Relaxed structures from a DFT study of Pt on Ba's site in BaTiO3 (P4mm)

They can include metastable forms and reference structures, such as a clean host or a free molecule. Learned potentials proposed many of the starting structures, and made any amorphous part.

A periodic cell (Ba25O78PtTi26, charge +4), relaxed in r2SCAN:
130
Lattice="11.9159 3.972 0 0 11.9159 -4.1134 3.972 0 12.3402" pbc="T T T"
O 0.651 10.646 -3.572
O 11.983 14.129 -2.297
Ti 6.024 9.941 -2.153
Ti 9.804 13.937 -2.214
O 1.93 8.015 -2.096
O 3.901 9.928 -2.099
Ti 9.963 10.006 -2.136
O 5.981 7.947 -1.986
O 11.932 9.92 -1.991
O 7.947 9.95 -2.011
O 5.94 11.914 -2.002
O 10.002 11.931 -1.993
O 7.961 13.881 -2.026
Ti 2.071 10.034 -1.802
O 2.09 11.965 -1.799
Ba 3.976 3.987 -0.006
Ba 7.983 3.972 -0.033
Ba 3.995 7.949 0.022
Ba 7.95 7.95 -0.013
Ba 11.931 7.963 0.012
O 1.952 9.911 0.002
Ba 7.955 11.925 -0.02
Ba 11.922 11.896 0.047
O 1.661 1.713 0.129
O 5.957 1.985 0.108
O 10.338 5.682 0.131
O 1.994 5.99 0.106
O 5.96 5.95 0.101
O 5.958 9.928 0.101
O 9.933 9.934 0.101
Ba 4.027 11.936 0.062
O 9.994 13.893 0.084
Ti 5.879 1.983 1.936
Ti 2.018 5.937 1.949
Ti 6.007 5.941 1.933
Ti 6.001 9.914 1.947
Ti 9.955 9.874 1.943
Ti 9.942 13.864 1.939
O 3.959 2.013 2.037
Ti 10.012 5.845 2.032
O 8.003 5.957 2.015
O 9.951 7.924 2.044
Ti 1.896 1.928 2.087
O 1.971 3.946 2.051
O 5.981 3.974 2.1
O 3.969 5.94 2.089
O 5.971 7.934 2.093
O 1.995 7.96 2.117
O 3.959 9.937 2.093
O 7.945 9.923 2.087
O 11.907 9.942 2.099
O 5.982 11.933 2.107
O 9.928 11.938 2.102
O 11.931 13.905 2.112
O 9.887 3.947 2.181
Ti 2.003 9.925 2.211
O 11.927 5.955 2.302
Ba 3.982 3.971 4.074
Ba 7.935 3.957 4.104
Ba 3.989 7.883 4.056
Ba 7.982 7.921 4.059
Ba 11.907 7.974 4.114
Ba 3.987 11.934 4.083
Ba 7.999 11.923 4.063
Ba 11.915 11.898 4.099
O 2.012 2.027 4.231
O 5.952 1.997 4.23
Ba 11.907 3.969 4.182
O 5.987 5.972 4.238
O 9.917 5.957 4.21
O 5.975 9.947 4.151
O 9.895 9.929 4.248
O 13.906 9.918 4.234
O 9.92 13.908 4.245
O 13.898 13.94 4.161
Ti 5.947 9.855 5.939
Ti 5.974 1.963 6.067
Ti 5.989 5.915 6.074
Ti 9.928 5.948 6.069
Ti 13.909 5.961 6.082
O 3.944 9.75 6.091
Ti 9.975 9.934 6.089
Ti 13.944 9.899 6.069
Ti 10.016 13.905 6.079
O 3.979 2.003 6.238
O 7.954 2.011 6.2
O 5.955 4.005 6.238
O 9.943 4.003 6.225
O 13.905 3.98 6.209
O 3.962 5.984 6.223
O 7.945 5.972 6.232
O 11.924 5.988 6.217
O 9.888 7.967 6.226
O 13.905 7.965 6.249
O 11.881 9.928 6.226
O 9.933 11.931 6.231
O 13.857 11.925 6.214
Ti 14.014 13.827 6.171
O 11.927 13.982 6.189
O 5.97 7.994 6.284
O 7.804 10.027 6.292
O 5.624 11.808 6.492
Ba 3.98 3.994 8.19
Ba 7.975 3.983 8.184
Ba 11.883 3.983 8.197
Ba 7.98 7.94 8.201
Ba 3.963 7.968 8.204
Ba 11.905 7.955 8.194
Ba 7.901 11.928 8.23
Ba 11.89 11.903 8.184
O 13.836 13.838 8.292
O 5.976 1.957 8.369
O 13.909 5.924 8.359
O 5.96 5.965 8.363
O 9.938 5.977 8.367
O 9.92 9.932 8.351
O 13.915 9.941 8.374
Ti 6.061 2.103 10.182
Ti 9.857 5.958 10.209
Ti 13.833 6.038 10.178
Ti 5.931 6.063 10.183
O 9.889 3.98 10.346
O 7.942 5.996 10.344
O 7.885 1.921 10.396
O 3.99 1.99 10.379
O 5.972 3.949 10.36
O 11.991 5.883 10.39
O 13.915 7.901 10.368
O 14.299 3.943 10.562
Pt 4.043 0.555 11.719

A periodic cell (Ba25O78PtTi26), relaxed in r2SCAN:
130
Lattice="11.9159 3.972 0 0 11.9159 -4.1134 3.972 0 12.3402" pbc="T T T"
Ti 1.911 9.984 -2.206
Ti 9.905 9.968 -2.154
Ti 9.958 13.957 -2.214
Ti 5.921 9.916 -2.148
O 1.982 7.908 -2
O 5.963 7.928 -1.997
O 3.993 9.921 -1.997
O 7.963 9.912 -2.003
O 11.927 9.899 -1.996
O 2.01 11.909 -1.987
O 5.968 11.907 -1.997
O 9.941 11.885 -2.003
O 7.946 13.902 -2
O 11.914 13.861 -1.987
Ba 3.969 11.912 -0.054
Ba 3.984 3.976 0.001
Ba 7.953 3.962 0.001
Ba 3.958 7.939 -0.03
Ba 7.937 7.946 -0.013
Ba 11.912 7.926 -0.002
Ba 7.959 11.922 -0.038
Ba 11.901 11.9 -0.02
O 2.038 2.033 0.116
O 5.959 1.98 0.111
O 1.985 5.954 0.116
O 5.959 5.96 0.121
O 9.873 6.006 0.117
O 1.964 9.918 0.1
O 5.971 9.918 0.097
O 9.925 9.926 0.123
O 9.934 13.907 0.143
Ti 1.93 1.93 1.906
Ti 9.976 5.903 1.904
Ti 1.959 9.89 1.92
Ti 5.975 9.902 1.928
Ti 5.952 1.974 1.956
Ti 1.993 5.92 1.957
Ti 5.981 5.945 1.963
Ti 9.934 9.902 1.964
Ti 9.93 13.887 1.968
O 3.984 1.979 2.115
O 1.979 3.995 2.113
O 5.952 3.98 2.114
O 9.9 3.971 2.127
O 3.961 5.975 2.119
O 7.926 5.957 2.121
O 11.911 5.991 2.127
O 1.976 7.966 2.119
O 5.959 7.957 2.12
O 9.927 7.963 2.119
O 3.973 9.912 2.065
O 7.931 9.932 2.119
O 11.906 9.944 2.12
O 5.98 11.926 2.068
O 9.916 11.931 2.127
O 11.918 13.904 2.125
Ba 3.967 11.918 3.776
Ba 3.962 3.963 4.07
Ba 7.952 3.974 4.085
Ba 11.902 3.968 4.068
Ba 7.956 7.931 4.081
Ba 11.899 7.947 4.085
Ba 3.97 7.953 4.085
Ba 7.93 11.911 4.092
Ba 11.911 11.91 4.089
O 1.964 1.997 4.216
O 5.973 1.999 4.211
O 5.95 5.957 4.244
O 9.922 9.935 4.246
O 13.899 9.932 4.244
O 9.931 5.953 4.254
O 5.926 9.954 4.283
O 9.927 13.9 4.251
O 13.931 13.93 4.289
Ti 5.975 1.989 6.038
Ti 13.873 5.954 6.034
Ti 5.952 5.929 6.081
Ti 9.922 5.943 6.083
Ti 6.015 9.866 6.12
Ti 9.953 9.922 6.086
Ti 13.909 9.9 6.082
Ti 13.853 13.84 6.124
Ti 9.926 13.89 6.088
O 3.973 2.016 6.178
O 7.932 2.003 6.235
O 5.958 3.973 6.233
O 9.937 3.979 6.246
O 13.875 3.983 6.18
O 3.967 5.955 6.233
O 7.939 5.957 6.233
O 11.923 5.969 6.235
O 5.958 7.94 6.232
O 9.925 7.948 6.237
O 13.893 7.949 6.229
O 7.934 9.921 6.23
O 11.909 9.93 6.231
O 9.922 11.914 6.237
O 13.897 11.915 6.231
O 11.92 13.891 6.228
O 3.97 9.878 6.377
O 5.994 11.901 6.382
Pt 3.974 11.898 6.636
Ba 3.963 3.952 8.209
Ba 7.942 3.97 8.209
Ba 11.927 3.971 8.208
Ba 3.964 7.947 8.226
Ba 7.952 7.923 8.224
Ba 11.91 7.934 8.212
Ba 7.928 11.906 8.232
Ba 11.896 11.899 8.228
O 5.953 5.942 8.349
O 6.007 9.863 8.346
O 9.928 9.915 8.345
O 13.903 9.915 8.341
O 13.849 13.842 8.338
O 5.929 1.952 8.399
O 9.933 5.944 8.359
O 13.93 5.922 8.402
Ti 6 2.044 10.24
Ti 9.896 5.944 10.2
Ti 5.924 5.998 10.194
Ti 13.838 6.013 10.24
O 7.947 1.978 10.344
O 5.963 3.939 10.345
O 7.956 5.939 10.343
O 11.924 5.946 10.347
O 13.905 7.917 10.345
O 9.937 3.96 10.351
O 3.975 2.002 10.497
O 13.868 3.96 10.498

A periodic cell (Ba25O78PtTi26, charge +1, atomic moments summing to 0.9 μB), relaxed in r2SCAN with forces of up to 0.10 eV/Å left:
130
Lattice="11.9159 3.972 0 0 11.9159 -4.1134 3.972 0 12.3402" pbc="T T T"
Ti 1.91 9.992 -2.211
Ti 9.905 9.992 -2.151
Ti 9.955 13.96 -2.219
Ti 5.917 9.916 -2.147
O 1.989 7.912 -2
O 5.975 7.919 -1.993
O 3.997 9.916 -1.997
O 7.968 9.912 -2.001
O 11.931 9.902 -1.994
O 2.015 11.907 -1.997
O 5.967 11.902 -2.002
O 9.945 11.891 -2.004
O 7.953 13.897 -2.003
O 11.918 13.861 -1.995
Ba 3.994 3.98 0.013
Ba 7.952 3.961 0.002
Ba 3.963 7.939 -0.023
Ba 11.916 7.94 0.011
Ba 7.93 7.952 -0.002
Ba 3.97 11.908 -0.049
Ba 7.958 11.921 -0.034
Ba 11.903 11.903 -0.015
O 2.046 2.028 0.108
O 5.961 1.975 0.11
O 1.989 5.954 0.115
O 5.965 5.956 0.12
O 9.874 6.002 0.108
O 1.969 9.921 0.109
O 5.968 9.921 0.107
O 9.926 9.927 0.121
O 9.938 13.906 0.142
Ti 1.935 1.935 1.901
Ti 9.979 5.904 1.899
Ti 1.963 9.889 1.928
Ti 5.97 9.901 1.938
Ti 5.951 1.971 1.953
Ti 1.994 5.92 1.956
Ti 5.985 5.942 1.962
Ti 9.931 9.903 1.961
Ti 9.933 13.885 1.966
O 3.989 1.974 2.111
O 1.981 3.985 2.11
O 5.961 3.973 2.108
O 9.905 3.968 2.115
O 3.964 5.966 2.118
O 7.931 5.951 2.117
O 11.916 5.984 2.118
O 1.981 7.96 2.122
O 5.958 7.953 2.122
O 9.931 7.958 2.113
O 3.973 9.919 2.084
O 7.932 9.931 2.122
O 11.909 9.941 2.119
O 5.973 11.926 2.09
O 9.916 11.93 2.129
O 11.92 13.904 2.131
Ba 3.969 11.914 3.837
Ba 3.965 3.95 4.063
Ba 7.957 3.964 4.081
Ba 11.907 3.966 4.066
Ba 3.972 7.931 4.075
Ba 7.968 7.919 4.07
Ba 11.903 7.939 4.08
Ba 7.937 11.906 4.091
Ba 11.903 11.897 4.076
O 1.968 1.989 4.226
O 5.971 1.992 4.221
O 5.954 5.947 4.241
O 9.92 9.933 4.247
O 13.9 9.923 4.247
O 9.937 5.949 4.253
O 5.922 9.946 4.287
O 9.928 13.9 4.258
O 13.933 13.922 4.301
Ti 5.972 1.971 6.047
Ti 13.88 5.934 6.044
Ti 5.96 5.891 6.076
Ti 9.931 5.936 6.08
Ti 6.034 9.793 6.114
Ti 9.967 9.917 6.084
Ti 13.919 9.863 6.082
Ti 13.835 13.766 6.126
Ti 9.929 13.889 6.091
O 3.973 2.007 6.197
O 7.933 2.002 6.24
O 5.956 3.972 6.236
O 9.941 3.98 6.249
O 13.884 3.982 6.204
O 3.967 5.952 6.232
O 7.937 5.957 6.231
O 11.924 5.971 6.24
O 5.951 7.933 6.228
O 13.895 7.948 6.235
O 9.918 7.954 6.236
O 7.916 9.943 6.231
O 11.907 9.93 6.23
O 9.928 11.918 6.241
O 13.902 11.909 6.232
O 11.931 13.911 6.234
O 3.968 9.905 6.414
O 5.874 11.898 6.387
Pt 3.976 11.905 6.805
Ba 3.967 3.962 8.208
Ba 7.955 3.977 8.2
Ba 11.925 3.971 8.209
Ba 3.966 7.939 8.234
Ba 7.962 7.917 8.229
Ba 11.901 7.939 8.208
Ba 7.93 11.903 8.23
Ba 11.889 11.891 8.238
O 6.013 9.864 8.338
O 9.926 9.912 8.346
O 13.904 9.917 8.344
O 13.845 13.841 8.329
O 5.928 1.957 8.411
O 5.958 5.944 8.351
O 9.939 5.943 8.366
O 13.938 5.926 8.411
Ti 6.023 2.104 10.243
Ti 9.887 5.945 10.206
Ti 5.924 6.02 10.195
Ti 13.826 6.074 10.241
O 7.933 1.956 10.349
O 5.965 3.948 10.347
O 7.961 5.938 10.346
O 13.913 7.925 10.347
O 9.932 3.95 10.356
O 11.943 5.922 10.353
O 3.981 1.989 10.537
O 13.992 3.961 10.505

A periodic cell (Ba25O78PtTi26, charge +6), relaxed in r2SCAN with forces of up to 0.11 eV/Å left:
130
Lattice="11.9159 3.972 0 0 11.9159 -4.1134 3.972 0 12.3402" pbc="T T T"
O 0.595 10.808 -3.635
O 12.009 14.247 -2.409
Ti 9.784 13.928 -2.213
O 1.907 8.064 -2.097
O 3.923 9.937 -2.065
Ti 6.032 9.938 -2.147
Ti 9.964 9.995 -2.134
O 5.985 7.96 -1.982
O 11.929 9.936 -1.984
O 7.953 9.973 -2.006
O 5.936 11.935 -2.001
O 10.023 11.974 -1.997
O 7.957 13.902 -2.03
Ti 2.109 9.975 -1.762
O 2.074 11.95 -1.832
Ba 3.98 3.99 -0.003
Ba 7.979 3.983 -0.026
Ba 4.011 7.936 0.035
Ba 7.952 7.958 -0.012
Ba 11.925 7.971 0.021
O 1.955 9.911 0.021
Ba 7.954 11.933 -0.028
O 1.628 1.705 0.127
O 5.952 1.99 0.111
O 10.338 5.691 0.129
O 1.994 5.998 0.115
O 5.962 5.958 0.111
O 5.962 9.936 0.11
O 9.929 9.946 0.109
Ba 4.03 11.944 0.054
Ba 11.913 11.89 0.05
O 9.998 13.901 0.088
Ti 5.876 1.976 1.935
Ti 6.002 5.938 1.94
Ti 5.996 9.922 1.949
Ti 9.939 9.894 1.945
Ti 9.942 13.885 1.938
O 3.945 2.019 2.034
Ti 10.014 5.842 2.046
Ti 2.013 5.933 1.955
O 8.005 5.965 2.025
Ti 1.893 1.912 2.107
O 1.969 3.956 2.057
O 5.976 3.986 2.105
O 3.971 5.951 2.099
O 5.971 7.945 2.103
O 9.949 7.934 2.052
O 1.994 7.964 2.129
O 3.958 9.941 2.104
O 7.945 9.935 2.098
O 11.906 9.95 2.108
O 5.98 11.937 2.111
O 9.928 11.936 2.112
O 11.934 13.905 2.12
O 9.891 3.958 2.188
Ti 2.002 9.928 2.238
O 11.926 5.963 2.307
Ba 3.978 3.975 4.081
Ba 7.933 3.967 4.105
Ba 3.984 7.887 4.08
Ba 7.981 7.927 4.07
Ba 11.901 7.982 4.121
Ba 3.985 11.946 4.096
Ba 7.995 11.937 4.082
Ba 11.906 11.91 4.121
O 2.008 2.013 4.223
O 5.951 2.004 4.234
Ba 11.904 3.974 4.189
O 5.986 5.975 4.248
O 9.921 5.96 4.216
O 13.902 9.921 4.245
O 5.972 9.954 4.163
O 13.906 13.947 4.174
O 9.891 9.935 4.265
O 9.92 13.915 4.261
Ti 5.942 9.866 5.945
Ti 5.97 1.979 6.064
Ti 5.978 5.925 6.075
Ti 9.922 5.973 6.072
Ti 13.904 5.966 6.084
O 3.953 9.769 6.129
Ti 13.925 9.898 6.071
Ti 9.96 9.953 6.096
Ti 10.014 13.916 6.09
O 3.978 2.002 6.239
O 7.96 2.008 6.203
O 5.961 3.999 6.245
O 9.947 3.992 6.231
O 13.906 3.979 6.217
O 3.969 5.977 6.235
O 7.949 5.967 6.238
O 11.927 5.979 6.221
O 9.893 7.955 6.234
O 13.905 7.958 6.248
O 11.889 9.928 6.235
O 9.931 11.927 6.244
O 13.87 11.93 6.222
Ti 14.004 13.824 6.195
O 11.937 13.984 6.202
O 5.969 7.992 6.286
O 7.808 10.022 6.3
O 5.619 11.844 6.469
Ba 3.979 3.996 8.201
Ba 7.978 3.991 8.197
Ba 11.886 3.991 8.22
Ba 3.965 7.947 8.211
Ba 7.979 7.939 8.216
Ba 11.904 7.965 8.204
Ba 7.897 11.926 8.233
Ba 11.885 11.902 8.196
O 13.836 13.851 8.287
O 5.977 1.971 8.376
O 13.909 5.936 8.363
O 5.96 5.971 8.379
O 9.938 5.982 8.378
O 9.914 9.936 8.36
O 13.92 9.953 8.38
Ti 6.066 2.102 10.179
Ti 5.936 6.015 10.193
Ti 9.864 5.965 10.215
Ti 13.825 6.058 10.177
O 7.886 1.933 10.404
O 3.984 2.02 10.385
O 5.971 3.97 10.369
O 9.893 3.986 10.354
O 11.987 5.899 10.393
O 7.935 6.014 10.354
O 13.91 7.93 10.367
O 14.303 3.969 10.564
Pt 4.025 0.577 11.708

A periodic cell (Ba25O78PtTi26, charge +5, atomic moments summing to 0.9 μB), relaxed in r2SCAN:
130
Lattice="11.9159 3.972 0 0 11.9159 -4.1134 3.972 0 12.3402" pbc="T T T"
O 0.579 10.88 -3.632
O 12.027 14.254 -2.481
Ti 9.764 13.931 -2.198
O 1.893 8.071 -2.097
Ti 6.043 9.942 -2.136
Ti 9.967 9.995 -2.127
O 5.995 7.944 -1.974
O 3.943 9.911 -2.04
O 11.933 9.925 -1.978
O 7.963 9.97 -1.998
O 5.944 11.914 -1.99
O 10.044 11.968 -1.99
O 7.958 13.879 -2.021
O 2.077 11.913 -1.855
Ti 2.146 9.964 -1.731
Ba 3.975 3.989 0.01
Ba 7.973 3.98 -0.023
Ba 7.954 7.95 0.006
Ba 11.921 7.975 0.036
O 1.96 9.902 0.048
Ba 7.96 11.923 -0.005
O 1.627 1.725 0.121
O 5.952 1.983 0.116
O 10.325 5.703 0.135
O 5.96 5.946 0.125
O 1.995 5.991 0.127
Ba 4.021 7.923 0.059
O 5.969 9.927 0.117
O 9.931 9.94 0.12
Ba 4.033 11.94 0.07
Ba 11.92 11.879 0.079
O 10.004 13.898 0.088
Ti 5.858 1.981 1.945
Ti 9.949 13.864 1.947
O 3.953 1.996 2.041
Ti 2.016 5.94 1.974
Ti 6.006 5.934 1.959
O 8.001 5.951 2.034
Ti 6.001 9.912 1.959
Ti 9.947 9.877 1.964
Ti 1.881 1.931 2.11
O 1.966 3.917 2.062
O 5.976 3.966 2.114
Ti 9.999 5.847 2.065
O 3.963 5.933 2.112
O 5.969 7.931 2.111
O 9.949 7.921 2.063
O 1.997 7.952 2.142
O 3.959 9.937 2.107
O 7.945 9.925 2.107
O 11.907 9.939 2.12
O 5.98 11.934 2.116
O 9.929 11.94 2.116
O 11.936 13.905 2.127
O 9.893 3.942 2.193
Ti 2.011 9.914 2.245
O 11.922 5.937 2.31
Ba 3.979 3.965 4.083
Ba 7.931 3.957 4.117
Ba 3.989 7.882 4.081
Ba 7.977 7.925 4.075
Ba 11.901 7.972 4.125
Ba 3.981 11.937 4.086
Ba 8 11.926 4.073
Ba 11.912 11.902 4.117
O 2.009 1.998 4.218
O 5.952 1.995 4.238
Ba 11.906 3.972 4.208
O 5.987 5.968 4.244
O 9.915 5.956 4.211
O 5.964 9.949 4.163
O 13.901 9.913 4.238
O 13.912 13.941 4.182
O 9.89 9.933 4.261
O 9.92 13.911 4.259
Ti 5.941 9.859 5.946
Ti 5.981 1.959 6.073
Ti 5.992 5.909 6.075
Ti 9.926 5.948 6.078
Ti 13.91 5.943 6.089
Ti 9.971 9.936 6.098
Ti 13.935 9.876 6.07
Ti 10.018 13.908 6.092
O 3.973 2.003 6.24
O 7.957 2.01 6.205
O 5.955 4.005 6.246
O 9.944 4.005 6.231
O 13.904 3.986 6.223
O 3.96 5.979 6.23
O 7.944 5.972 6.238
O 11.921 5.987 6.217
O 9.883 7.97 6.233
O 13.901 7.964 6.244
O 3.951 9.772 6.164
O 11.88 9.932 6.235
O 9.93 11.935 6.242
O 13.86 11.934 6.22
Ti 14.001 13.808 6.211
O 11.932 13.99 6.203
O 5.968 7.998 6.288
O 7.791 10.039 6.312
O 5.607 11.865 6.464
Ba 3.978 3.985 8.188
Ba 7.98 3.98 8.186
Ba 11.885 3.979 8.209
Ba 3.963 7.912 8.198
Ba 7.981 7.933 8.209
Ba 11.899 7.959 8.195
Ba 7.905 11.927 8.239
Ba 11.883 11.899 8.192
O 13.833 13.844 8.29
O 5.977 1.966 8.378
O 13.9 5.937 8.356
O 5.959 5.966 8.381
O 9.934 5.979 8.375
O 9.916 9.931 8.368
O 13.92 9.948 8.384
Ti 6.068 2.094 10.185
Ti 5.938 6.002 10.196
Ti 9.863 5.965 10.216
Ti 13.815 6.057 10.173
O 7.881 1.928 10.407
O 3.976 2.04 10.377
O 5.975 3.973 10.369
O 9.884 3.986 10.356
O 11.98 5.892 10.391
O 7.931 6.017 10.357
O 13.903 7.928 10.368
O 14.295 3.99 10.559
Pt 4.008 0.606 11.697

A periodic cell (Ba11O36PtTi12, charge +6), relaxed in HSE06 with forces of up to 0.11 eV/Å left:
60
Lattice="-3.972 -7.944 -4.1134 3.972 -7.944 4.1134 -7.944 3.972 4.1134" pbc="T T T"
O -3.831 -9.401 -2.749
Ti -5.729 -6.14 -2.088
Ti -2.002 -6.044 -2.004
O -1.974 -4.092 -2.032
O -1.882 -8.027 -1.891
O -6.003 -7.909 -1.914
O -3.933 -6.029 -1.797
Ti -1.719 -9.907 -1.696
Ba -8.017 -3.998 -0.062
Ba -3.958 -11.967 0.043
Ba -0.046 -4.051 -0.042
Ba -3.925 -4.003 -0.009
O -5.977 -2.018 0.039
O -1.537 -14.115 0.13
O -1.983 -9.966 0.061
O -5.878 -9.919 0.081
Ba -3.917 -7.956 0.063
O -5.963 -5.951 0.114
O -1.91 -5.984 0.083
O -2.051 -2.028 0.079
Ti -5.82 -9.811 1.873
Ti -5.864 -5.898 1.885
Ti -6.051 -2.019 1.866
Ti -2.19 -2.033 1.897
Ti -1.992 -6.076 1.964
O 1.88 -3.83 2.017
O -7.94 -2.028 2.004
O -1.936 -11.905 2.07
Ti -1.85 -10.084 2.138
O -4.023 -10.002 2.126
O -0.053 -9.888 2.129
O -5.897 -7.944 2.106
O -1.979 -7.865 2.093
O -7.914 -6.002 2.121
O -3.934 -5.918 2.052
O -5.964 -3.981 2.08
O -1.813 -3.824 2.11
O -3.983 -2.012 2.069
O -5.941 -0.031 2.064
O -7.929 -9.785 2.173
O 0.117 -6.003 2.165
Pt -7.874 -11.246 3.405
Ba -3.971 -3.957 4.049
Ba -3.992 -7.97 4.053
Ba 0.111 -7.947 4.066
O -2.002 -5.942 4.125
Ba -3.951 0.001 4.051
O -6.321 -10.202 4.244
Ba -7.79 -7.924 4.213
Ba -7.821 -3.969 4.184
O -5.944 -1.977 4.282
O -5.899 -5.913 4.401
O -7.383 3.078 4.437
Ti -1.985 -6.091 5.887
Ti -6.023 -1.816 6.041
Ti -5.747 -6.055 6.184
O -0.182 -5.888 6.23
O -3.931 -6.161 6.285
O -5.466 -3.913 6.433
O -2.363 -3.949 6.379

A periodic cell (Ba11O36PtTi12, charge +6), relaxed in HSE06 with forces of up to 0.13 eV/Å left:
60
Lattice="-3.972 -7.944 -4.1134 3.972 -7.944 4.1134 -7.944 3.972 4.1134" pbc="T T T"
O -3.797 -9.49 -2.557
O -2.057 -11.792 -2.086
Ti -5.694 -6.131 -2.083
O -1.977 -4.072 -2.03
O -6.002 -7.901 -1.926
O -1.815 -7.978 -1.801
O -3.927 -6.017 -1.785
Ti -1.923 -6.041 -1.831
Ti -1.744 -9.877 -1.698
Ba -8.027 -4.008 -0.052
O -5.872 -9.918 0.039
Ba -3.93 -3.99 -0.008
O -5.986 -2.016 0.034
O -1.509 -14.119 0.128
O -1.994 -9.976 0.063
Ba -3.922 -7.955 0.053
O -5.975 -5.939 0.109
O -1.885 -5.949 0.07
O -2.05 -2.029 0.059
O -11.29 -4.986 0.46
Ti -5.854 -9.809 1.808
Ti -5.882 -5.902 1.88
Ti -6.024 -2.013 1.862
Ti -2.163 -2.024 1.865
Ti -1.995 -6.066 2.018
O -3.935 -5.916 2.037
O -7.947 -1.999 2.006
O -3.985 -2 2.049
O -5.938 -0.019 2.039
O -1.947 -11.915 2.062
Ti -1.857 -10.093 2.134
O -4.071 -10.019 2.136
O -0.076 -9.892 2.122
O -7.925 -9.798 2.133
O -5.914 -7.944 2.083
O -1.988 -7.851 2.082
O -7.925 -5.993 2.101
O -5.97 -3.969 2.069
O -1.824 -3.827 2.092
O 0.124 -6.001 2.159
Pt -7.889 -11.252 3.4
Ba -3.981 -3.951 4.029
Ba -3.96 0.021 4.014
Ba -4.01 -7.984 4.05
Ba 0.137 -7.942 4.057
O -1.996 -5.935 4.083
Ba 0.025 -4.028 4.139
Ba -7.955 -0.021 4.089
Ba -7.798 -7.916 4.204
Ba -7.794 -3.98 4.212
O -5.949 -1.955 4.245
O -6.459 -10.284 4.292
O -5.914 -5.918 4.376
Ti -1.997 -6.087 5.862
Ti -6.011 -1.804 6.006
O -3.929 -6.17 6.223
Ti -5.731 -6.058 6.169
O -0.219 -5.87 6.233
O -2.393 -3.966 6.368
O -5.462 -3.923 6.413

A periodic cell (Ba11O36PtTi12, charge +5, net moment 1 μB), relaxed in HSE06:
60
Lattice="-3.972 -7.944 -4.1134 3.972 -7.944 4.1134 -7.944 3.972 4.1134" pbc="T T T"
O -3.807 -9.505 -2.561
O -2.065 -11.798 -2.088
Ti -5.74 -6.14 -2.105
Ti -2.012 -6.052 -2.074
O -1.987 -4.076 -2.049
O -6.002 -7.91 -1.921
O -1.835 -7.968 -1.818
O -3.942 -6.024 -1.797
Ti -1.762 -9.879 -1.716
Ba -8.005 -4.001 -0.057
Ba -3.948 -11.961 0.032
O -1.998 -9.967 0.048
Ba -3.925 -4.005 -0.026
O -5.962 -2.003 0.037
O -1.56 -14.121 0.126
O -5.872 -9.927 0.103
Ba -3.92 -7.944 0.055
O -5.965 -5.954 0.128
O -1.91 -5.952 0.138
O -2.059 -2.042 0.065
O -11.307 -4.982 0.455
Ti -5.837 -9.819 1.887
Ti -5.868 -5.891 1.904
Ti -6.042 -2.001 1.873
Ti -2.16 -2.033 1.862
Ti -1.985 -6.054 1.956
O -7.923 -1.999 1.996
O -1.938 -11.892 2.067
Ti -1.852 -10.063 2.136
O -4.034 -10.007 2.137
O -0.059 -9.882 2.107
O -7.934 -9.816 2.14
O -5.91 -7.951 2.112
O -1.987 -7.873 2.095
O -7.942 -5.992 2.089
O -3.948 -5.911 2.066
O -5.965 -3.972 2.076
O -1.817 -3.836 2.113
O -3.971 -2.005 2.064
O -5.928 -0.012 2.077
O 0.122 -6.002 2.166
Pt -7.894 -11.269 3.415
Ba -3.987 -7.958 4.046
Ba -3.941 -0.002 4.045
Ba 0.116 -7.946 4.055
O -1.986 -5.927 4.141
Ba -3.965 -3.944 4.051
Ba -7.991 -0.052 4.056
Ba -7.811 -7.933 4.186
Ba -7.832 -3.956 4.178
O -6.3 -10.217 4.273
O -5.952 -1.968 4.251
O -5.925 -5.91 4.351
Ti -1.98 -6.06 5.896
Ti -6.012 -1.826 6.018
Ti -5.744 -6.028 6.144
O -3.939 -6.171 6.205
O -0.155 -5.88 6.223
O -2.362 -3.99 6.409
O -5.508 -3.941 6.41

A periodic cell (Ba11O36PtTi12, charge +4), relaxed in HSE06 with forces of up to 0.14 eV/Å left:
60
Lattice="-3.972 -7.944 -4.1134 3.972 -7.944 4.1134 -7.944 3.972 4.1134" pbc="T T T"
O -3.862 -9.655 -2.318
O -2.003 -11.871 -2.055
Ti -5.761 -6.14 -2.12
Ti -2.026 -6.003 -2.078
O -1.995 -4.059 -2.065
O -6.009 -7.903 -1.911
Ti -1.874 -9.761 -1.796
O -1.825 -7.888 -1.76
O -3.948 -5.988 -1.794
Ba -8.003 -3.979 -0.059
Ba -3.937 -11.927 -0.009
O -2.019 -9.931 0.005
Ba -3.944 -7.934 0.032
Ba -3.946 -3.979 -0.033
O -5.955 -1.979 0.034
O -1.534 -14.161 0.135
O -5.895 -9.947 0.127
O -5.973 -5.939 0.124
O -1.91 -5.905 0.141
O -2.05 -2.069 0.075
Ti -5.851 -9.815 1.905
Ti -2.001 -6.019 1.94
Ti -5.913 -5.866 1.899
Ti -6.027 -1.972 1.873
Ti -2.101 -2.047 1.856
O -1.946 -11.858 2.037
O -8.005 -5.946 2.008
O -7.902 -1.96 1.997
O -4.047 -9.994 2.143
Ti -1.858 -10.024 2.093
O -0.064 -9.861 2.083
O -5.949 -7.956 2.11
O -1.998 -7.872 2.077
O -3.969 -5.912 2.064
O -5.97 -3.961 2.067
O -1.867 -3.887 2.125
O -3.948 -1.997 2.063
O -5.9 0.005 2.094
O -7.914 -9.914 2.172
O 0.132 -6.017 2.171
Pt -7.847 -11.354 3.473
Ba -3.978 -7.949 4.025
Ba -3.967 -3.94 4.045
Ba -3.948 0.002 4.045
Ba 0.125 -7.956 4.053
Ba -7.86 -7.905 4.138
O -1.967 -5.924 4.135
Ba -7.95 0.039 4.087
Ba -7.849 -3.93 4.164
O -6.287 -10.228 4.277
O -5.953 -5.901 4.307
O -5.931 -1.983 4.263
O -7.25 2.719 4.663
Ti -1.961 -6.048 5.888
Ti -5.993 -1.822 6.04
O -3.938 -6.203 6.102
Ti -5.733 -6.015 6.105
O -0.104 -5.877 6.188
O -2.331 -4.066 6.459
O -5.474 -4.027 6.453
